Computed values

Compound; Symmetry; Case; experiment; Method; Remark; Volume per atom [Å³ per atom]
FeIr₂; P3̄m1, no. 164; -; -; optB86b-vdW; -; 13.5
Cd₂Hg₂STe₃; Pmm2, no. 25; -; -; PBEsol; -; 31.8
La₃P₂Se; C2/m, no. 12; -; -; vdW-DF3-opt2; -; 27.4
Zr4Ag3In; P4/mmm; -; -; optB88-vdW; -; 20.3
TiGeO4; P21212; -; -; PBEsol; -; 9.7
Sr₂ScBiO₆; R3̄, no. 148; -; -; PBEsol; -; 13.7
SrZrF6; Cmme; -; -; PBEsol; -; 13.6
VMoN₂; P312, no. 149; -; -; r2SCAN-L; -; 9.4
CdHg₂ZnTeS₃; Cm, no. 8; -; -; MACE-MPA-0 (machine-learned potential); -; 27.4
CdSnTeO₆; P312, no. 149; -; -; r2SCAN; -; 12.9
SrMgZn₂Ge₂; P3̄m1, no. 164; -; -; HSE06; -; 21.1
ZnTiF₆; R3̄, no. 148; -; -; PET-OMat-S (machine-learned potential); -; 14.5
FeMn₄; I4/m, no. 87; -; -; SevenNet-0 (machine-learned potential); not the ground state; 10.7
CsBrF₂; Pnnm, no. 58; at 6 GPa; -; PBEsol+D3; -; 19.7
CuTe; R3m, no. 160; -; CuTe (Pmmn): volume = 22.45 Å³/atom (diffraction); r2SCAN; -; 21.5
Ba₂MgInZn₂Ga₄; C222, no. 21; (001) biaxial strain, ε = -1%; -; CHGNet 0.3.0 (machine-learned potential); -; 24.4
RuAl₂; I4/mmm, no. 139; -; -; r2SCAN; -; 13.7
HfCoNiIn; I-4m2; -; -; r2SCAN; -; 15.3
RbNbTe₂; P6̄m2, no. 187; -; -; PET-OMat-S (machine-learned potential); -; 30.2
CaMgZn₂Ga; I4̄m2, no. 119; -; -; PBEsol; -; 19.9
La₃SnO; Pm3̄m, no. 221; -; -; AM05; -; 24.9
Sr₂Rh₃Al; R3̄m, no. 166; -; -; r2SCAN; -; 19.2
CoB₂; Pmmn, no. 59; -; -; HSE06; -; 7.6
CaIn₄Bi₂; C2/m, no. 12; -; -; LDA; -; 26.5
Cu₇P; Fm3̄m, no. 225; -; -; BLYP; -; 13.0
Cd2PbS2Se; P1; -; -; r2SCAN; -; 24.0
Zn4SiGeO8; F-43m; -; -; r2SCAN; -; 10.0
Ag₅In; P6̄m2, no. 187; -; -; r2SCAN; -; 18.3
PbTaNbO₆; Cm, no. 8; -; -; PBEsol; -; 14.7
TiNiSi₄; R3̄m, no. 166; -; -; HSE06; -; 14.5
Ag3SeO4F; P-43m; -; -; r2SCAN; -; 14.7
BaPd₂Al; P6₃/mmc, no. 194; -; -; mBEEF; -; 23.9